Calculated properties

Aurivillius-phase SrBi2Ta2O9 in Cmc21; a learned potential, harmonic, on a structure that the potential relaxed and DFT didn't; lowest optical phonon at Γ (negative if imaginary) by a learned potential: 38 cm⁻¹; highest phonon at Γ without the LO shift by a learned potential: 938 cm⁻¹; lowest phonon among the waves that double the cell (negative if imaginary) by a learned potential: 27 cm⁻¹; most imaginary phonon (negative, or 0 if there is none) by a learned potential: 0 cm⁻¹; top of the phonon spectrum by a learned potential: 939 cm⁻¹; mean phonon frequency by a learned potential: 317 cm⁻¹
Ca2N3P in Cmce; a learned potential, harmonic, on a structure that the potential relaxed and DFT didn't; lowest optical phonon at Γ (negative if imaginary) by a learned potential: 111 cm⁻¹; highest phonon at Γ without the LO shift by a learned potential: 1141 cm⁻¹; lowest phonon among the waves that double the cell (negative if imaginary) by a learned potential: 64 cm⁻¹; most imaginary phonon (negative, or 0 if there is none) by a learned potential: 0 cm⁻¹; top of the phonon spectrum by a learned potential: 1153 cm⁻¹; mean phonon frequency by a learned potential: 450 cm⁻¹
Mg15N24PbTa8 in P1; a learned potential, harmonic, on a structure that the potential relaxed and DFT didn't; lowest optical phonon at Γ (negative if imaginary) by a learned potential: 61 cm⁻¹; highest phonon at Γ without the LO shift by a learned potential: 882 cm⁻¹; lowest phonon among the waves that double the cell (negative if imaginary) by a learned potential: 41 cm⁻¹; most imaginary phonon (negative, or 0 if there is none) by a learned potential: 0 cm⁻¹; top of the phonon spectrum by a learned potential: 894 cm⁻¹; mean phonon frequency by a learned potential: 398 cm⁻¹
Cu8GeS12Sn3 in P1; a learned potential, harmonic, on a structure that the potential relaxed and DFT didn't; lowest optical phonon at Γ (negative if imaginary) by a learned potential: 44 cm⁻¹; highest phonon at Γ without the LO shift by a learned potential: 409 cm⁻¹; lowest phonon among the waves that double the cell (negative if imaginary) by a learned potential: 28 cm⁻¹; most imaginary phonon (negative, or 0 if there is none) by a learned potential: 0 cm⁻¹; top of the phonon spectrum by a learned potential: 419 cm⁻¹; mean phonon frequency by a learned potential: 201 cm⁻¹
Al4Ba6O15Sc2 in Cc; a learned potential, harmonic, on a structure that the potential relaxed and DFT didn't; lowest optical phonon at Γ (negative if imaginary) by a learned potential: 46 cm⁻¹; highest phonon at Γ without the LO shift by a learned potential: 832 cm⁻¹; lowest phonon among the waves that double the cell (negative if imaginary) by a learned potential: 39 cm⁻¹; most imaginary phonon (negative, or 0 if there is none) by a learned potential: 0 cm⁻¹; top of the phonon spectrum by a learned potential: 857 cm⁻¹; mean phonon frequency by a learned potential: 337 cm⁻¹
beta-copper gallium oxide; a learned potential, harmonic, on a structure that the potential relaxed and DFT didn't; lowest optical phonon at Γ (negative if imaginary) by a learned potential: 37 cm⁻¹; highest phonon at Γ without the LO shift by a learned potential: 747 cm⁻¹; lowest phonon among the waves that double the cell (negative if imaginary) by a learned potential: 22 cm⁻¹; most imaginary phonon (negative, or 0 if there is none) by a learned potential: 0 cm⁻¹; top of the phonon spectrum by a learned potential: 757 cm⁻¹; mean phonon frequency by a learned potential: 323 cm⁻¹ [lab value: CuGaO2 (rhombohedral delafossite, R-3m): highest zone-centre phonon 729 cm⁻¹ (Raman spectroscopy)]
O5Pb2W in C2/m; a learned potential, harmonic, on a structure that the potential relaxed and DFT didn't; lowest optical phonon at Γ (negative if imaginary) by a learned potential: 32 cm⁻¹; highest phonon at Γ without the LO shift by a learned potential: 939 cm⁻¹; lowest phonon among the waves that double the cell (negative if imaginary) by a learned potential: 15 cm⁻¹; most imaginary phonon (negative, or 0 if there is none) by a learned potential: 0 cm⁻¹; top of the phonon spectrum by a learned potential: 941 cm⁻¹; mean phonon frequency by a learned potential: 296 cm⁻¹ [lab value: highest zone-centre phonon 923 cm⁻¹ (powder, Raman and infrared spectroscopy)]
rock-salt zirconium nitride; a learned potential, harmonic, on a structure that the potential relaxed and DFT didn't; lowest optical phonon at Γ (negative if imaginary) by a learned potential: 530 cm⁻¹; highest phonon at Γ without the LO shift by a learned potential: 530 cm⁻¹; lowest phonon among the waves that double the cell (negative if imaginary) by a learned potential: 173 cm⁻¹; most imaginary phonon (negative, or 0 if there is none) by a learned potential: 0 cm⁻¹; top of the phonon spectrum by a learned potential: 536 cm⁻¹; mean phonon frequency by a learned potential: 346 cm⁻¹